First-principles data

## LiMgIr4Sn4 (P21/m), 2 + 2 superlattice
MACE-MPA-0 (machine-learned potential) results
bulk modulus B0: 119 GPa

## rhombohedral Nb2RuCo3 (R-3m, rhombohedral)
PET-OMat-S (machine-learned potential) results
C44: 96.54 GPa
Voigt-Reuss-Hill Poisson ratio ν_VRH: 0.308
polycrystalline longitudinal sound velocity: 6.098 km s⁻¹
polycrystalline transverse sound velocity: 3.209 km s⁻¹
Debye characteristic temperature from elastic data: 449.3 K

## tetragonal Zr3Cu2In (P4/mmm, tetragonal)
r2SCAN results
ρ: 7.568 g/cm³
nearest-neighbor distance averaged over all atoms: 2.859 Å
cell parameter a: 3.230 Å
cell length c: 10.84 Å
average bond length from Cu to its 12 closest atoms: 2.945 Å

## wurtzite MgO
PBEsol results
volume per atom: 11.9 A^3/atom
observed: MgO (Fm-3m): volume 9.44 Å³/atom (diffraction)

## trigonal NaCuMnSe2 (P3m1, trigonal)
PBEsol+DMFT results
largest long-lived d-shell local moment in the paramagnetic state: 4.777 Bohr magnetons
instantaneous d-shell moment (maximum over sites): 4.800 Bohr magnetons

## SnAt2, sheet, two layers, parallel, At over Sn
LDA results
electron affinity (EA): 4.15 eV

## orthorhombic Mn2Cu5Ni5 (Pmc21, orthorhombic), (2,2) superlattice
r2SCAN results
ΔHf: 0.00 eV atom⁻¹

## TiAlRu (Pmmm), 1 + 1 superlattice
MS-PBEl results
theoretical electronic band gap: 0.00 eV

## cubic perovskite BaSnO3
SevenNet-l3i5 (machine-learned potential) results
volume per atom: 14.7 A^3/atom
observed: volume 13.87 Å³/atom (diffraction)

## AlB2-type TaB2 (P6/mmm)
PBEsol results
electronic density of states near the Fermi level (within about 0.4 eV): 0.326 states/eV per atom
Hill shear modulus: 215.6 GPa
polycrystalline Young's modulus (Hill): 527.8 GPa
C11: 627.9 GPa
C12: 149.7 GPa
C13: 208.7 GPa
observed: shear modulus 228 GPa (powder), Young's modulus 478 GPa (ceramic, 298 K, extrapolated to zero porosity)

## hexagonal La2AuZnGe2 (P-6m2, hexagonal)
SOGGA11 results
volume per atom: 24.4 A^3/atom

## tetragonal ordered Sn0.5Si0.5O2 (I-4m2, tetragonal)
PBEsol results
bulk modulus B0: 187 GPa